{"compound": "Sc4In3N7", "space_group": "R3m", "method": "HSE12s", "calculated bandgap [eV]": 2.00}
{"compound": "Al2In2PAsSb2", "space_group": "Fmm2", "system": "-1% uniaxial strain along [100]", "method": "HSEsol", "calculated bandgap [eV]": 0.84}
{"compound": "zinc tin selenide ZnSnSe", "space_group": "P3m1, no. 156", "system": "in the HgSnSe lattice", "method": "MS-PBEl", "calculated bandgap [eV]": 0.00}
{"compound": "Ir-Pt compound Ir5Pt3", "space_group": "P4/mmm, no. 123", "method": "HISS", "calculated bandgap [eV]": 0.00}
{"compound": "In2Al4P3As3", "space_group": "P3m1, no. 156", "system": "+1% (0001) biaxial strain", "method": "hybrid DFT (HSE06)", "calculated bandgap [eV]": 1.47}
{"compound": "C54 TiGe2", "space_group": "Fddd", "system": "-1.5% uniaxial strain along [001], other dimensions held", "method": "hybrid DFT (HSE06)", "calculated bandgap [eV]": 0.00, "measured": "unstrained TiGe2 (Fddd): band gap 0 eV (metallic, no gap)"}
{"compound": "CuPS3", "space_group": "P4_2/mnm, no. 136", "method": "PBEsol+U", "calculated bandgap [eV]": 1.35, "measured": "band gap 2.2 eV (298 K, UV-vis diffuse reflectance)"}
{"compound": "NbRhSn half-Heusler", "system": "under uniaxial strain of +0.75% in the [111] direction", "method": "hybrid DFT (HSE06)", "calculated bandgap [eV]": 1.33}
{"compound": "yttrium tungsten nitride YWN3", "space_group": "R3c, no. 161", "method": "DD-r2SCANH", "calculated bandgap [eV]": 2.42}
{"compound": "zinc metasilicate", "space_group": "R3c, no. 161", "method": "DFT (PBEsol)", "calculated bandgap [eV]": 3.72}
{"compound": "ordered Cd0.75Zn0.25O", "space_group": "P-43m, no. 215", "method": "DFT (r2SCAN)", "calculated bandgap [eV]": 0.20, "measured": "Cd0.75Zn0.25O (alloy, Fm-3m): optical gap 2.8 eV"}
{"compound": "W3TiRh2", "space_group": "Fmm2", "method": "WC", "calculated bandgap [eV]": 0.00}
{"compound": "NaGaAsH", "space_group": "P3m1, no. 156", "method": "hybrid DFT (HSE06)", "calculated bandgap [eV]": 2.18}
{"compound": "Pt-Cu-Au compound Pt2CuAu", "space_group": "I4/mmm, no. 139", "system": "in the Pt2CuZn lattice", "method": "optB86b-vdW", "calculated bandgap [eV]": 0.00}
{"compound": "dibarium silicate", "space_group": "Fddd, no. 70", "method": "r2SCAN+rVV10", "calculated bandgap [eV]": 4.59}
{"compound": "Hf2NbAg", "space_group": "P4/mmm", "method": "hybrid DFT (HSE06)", "calculated bandgap [eV]": 0.00}
{"compound": "ZnGa2SiN4", "space_group": "I-42m, no. 121", "system": "in the ZnIn2SiN4 lattice", "method": "GW (G₀W₀@r2SCAN)", "calculated bandgap [eV]": 2.70}
{"compound": "Ba-Pt compound Ba4Pt", "space_group": "P2/m, no. 10", "method": "PBEsol+SOC", "calculated bandgap [eV]": 0.00}
{"compound": "Au-Pd compound AuPd2", "space_group": "Immm, no. 71", "method": "DFT-LDA", "calculated bandgap [eV]": 0.00}
{"compound": "NiSbSe", "space_group": "Pmn2_1, no. 31", "method": "hybrid DFT (HSE06)", "calculated bandgap [eV]": 0.00}
{"compound": "LaIrSiN", "space_group": "P4/nmm, no. 129", "method": "hybrid DFT (HSE06)", "calculated bandgap [eV]": 0.00}
{"compound": "AgInTe2O8", "space_group": "C2/m, no. 12", "system": "in the AgInSe2O8 lattice", "method": "rSCAN", "calculated bandgap [eV]": 0.51}
{"compound": "Ag3Ga3S3Te2Se", "space_group": "P31m, no. 157", "system": "in the In3Ga3S3Te2Se lattice", "method": "HSE06+D3(BJ)", "calculated bandgap [eV]": 0.00}
{"compound": "ordered Ga0.8Al0.2N", "space_group": "I-4m2, no. 119", "method": "hybrid DFT (HSE06)", "calculated bandgap [eV]": 3.41, "measured": "Ga0.8Al0.2N (alloy, P63mc): optical gap 3.88 eV (film, n-type, on sapphire, from transmission cut-off near 320 nm, nominal composition, optical transmission)"}